DFT results

| crystal | symmetry | case | theory | calculated energy gap [eV] | experiment |
|---|---|---|---|---|---|
| HfSiO4 | F-43m | - | GW (G0W0@PBE) | 7.1 | HfSiO4 (amorphous): band gap = 6.0 eV |
| monoclinic Hf1 Pt1 S4 | P2/m | +1% biaxial strain parallel to (100) | optB88-vdW | 0.6 | - |
| Pb2SnO4 | I4/mmm | - | WC | 2.0 | - |
| Bi2 Ge1 Te4 | - | two-dimensional structure | DFT-HSE06 | 0.7 | - |
| Ga3AlN4 | P-43m | -1% biaxial strain in the (001) plane | PBE0@PBE | 4.4 | Al0.25Ga0.75N (alloy, amorphous): optical gap = 4.1 eV (film, from transmission cutoff near 300 nm, UV-visible transmission) |
| cubic Rb2 Te1 | Fm-3m | with the lattice vectors of Rb$_{2}$Se | PBE0 | 3.8 | unstrained Rb2 Te1 (phase not stated): band gap = 3.3 eV |
| monoclinic GaAlO$_{3}$ | - | -1.6% [100] uniaxial strain | DFT-PBEsol | 3.4 | GaAlO3 (alloy, R-3c): band gap = 6.45 eV (film, XPS energy-loss onset) |
| orthorhombic C3 Si2 Ta1 | Imm2 | - | DFT-PBE | 0.0 | - |
| rhombohedral In2 S1 Se1 | R3m | -0.75% [0001] uniaxial strain | HSE06@PBE | 1.0 | - |
| Ga6Te3Se2S | - | sheet | HSE06@PBE | 2.1 | - |
| Bi2Te3 | R-3m | +1.5% biaxial strain in the (0001) plane | HSE06@PBE | 0.4 | unstrained Bi2Te3 (trigonal, R-3m): band gap = 0.13 eV |
| cubic I1 K1 | Fm-3m | - | HSE06@PBE | 4.8 | band gap = 6.0 eV (rocksalt) |
| tetragonal Fe1 Mn2 Pd9 | P4/mmm | with the lattice vectors of Mn$_{2}$FeNi$_{9}$ | DFT-PBE | 0.0 | - |
| cubic O6 Pb2 Sn1 Zr1 | Fm-3m | under 2.5 GPa | HSE06@PBE | 3.7 | - |
| trigonal C4 Hf3 Mo3 Si2 | P-3m1 | - | DFT-PBE | 0.0 | - |
| tetragonal Ge2 Th3 | P4/mbm | -2.25% biaxial (001) strain at constant perpendicular cell length | DFT-r2SCAN | 0.0 | - |